Compound; Space group; System; Functional; Volume [Å³ per atom]; lab value
Ge4Si5C5; Cm, #8; -2.4% [100] uniaxial strain; r²SCAN; 13.5; -
BiNbSe4; P-6m2; -; DFT-LDA; 23.8; -
cubic aluminum trifluoride; -; -; GGA-PBE; 12.0; AlF3 (R-3c): volume = 10.92 Å³/atom (diffraction)
ordered Mg0.25Zn0.75S0.5Se0.5; P3m1, #156; -2.25% [0001] uniaxial strain; PBE+D3; 21.6; -
PbHgSSe; P4/mmm, #123; -; MACE-MPA-0 (machine-learned potential); 26.1; -
CrTaTe4; P2/m, #10; -1% [010] uniaxial strain; rev-vdW-DF2; 26.6; -
B1 calcium monoselenide; -; +1.5% [110] uniaxial strain; GGA-PBEsol; 25.4; -
orthorhombic tridymite (silicon(IV) oxide); C222_1, #20; +3% [010] uniaxial strain; GGA-PBE; 15.8; unstrained SiO2 (C2221): volume = 15.08 Å³/atom (diffraction)
In2GaAlSb4; P3m1; -3.6% biaxial strain in the (11-20) plane; SevenNet-0 (machine-learned potential); 32.2; -
cubic lanthanum aluminum oxide; -; -; SevenNet-l3i5+D3(BJ) (machine-learned potential); 10.8; volume = 11.08 Å³/atom (diffraction)
Ge3N2O3; Cmc21; -; MACE-MPA-0 (machine-learned potential); 11.3; -
T2-Ta5B2Si; I4/mcm; -; PET-OMat-S (machine-learned potential); 14.1; -
L12 MgAg3; Pm-3m, #221; +0.5% (001) biaxial strain; EAM (force field); 18.2; unstrained MgAg3 (Pm-3m): volume = 17.34 Å³/atom (diffraction)
CdO; F-43m; -; DFT-LDA; 15.8; CdO (Fm-3m): volume = 12.94 Å³/atom (diffraction)
ordered Al1.5Ga0.5Se3; R3, #146; -; MACE-MPA-0 (machine-learned potential); 21.2; -
SrAl2HfO6; R32, #155; at a pressure of 16 GPa; GGA-PBEsol; 9.4; -
PbSnO2; P4mm, #99; -2% [001] uniaxial strain; PBE+D3(BJ); 18.4; -
SbSBr; Pnma; -; PET-MAD-S 1.6+D3(BJ) (machine-learned potential); 26.9; volume = 26.18 Å³/atom (diffraction)
TiVFe2; P4/mmm, #123; +2.4% [001] uniaxial strain; MACE-MPA-0 (machine-learned potential); 12.5; -
ScTaO4; P-4m2; -; GGA-PBEsol; 10.4; -
AlGa2N3; Cc; -; PET-OMat-S (machine-learned potential); 11.4; -
TaNb4P5; P-6m2; -; PET-OMat-S (machine-learned potential); 16.1; -
gamma′-TiCo3; -; at a pressure of 8 GPa; GGA-PBEsol; 10.7; TiCo3 (Pm-3m) at ambient pressure: volume = 11.38 Å³/atom (diffraction)
CoNi2B3; C2/m, #12; at a pressure of 3 GPa; GGA-PBEsol; 7.7; -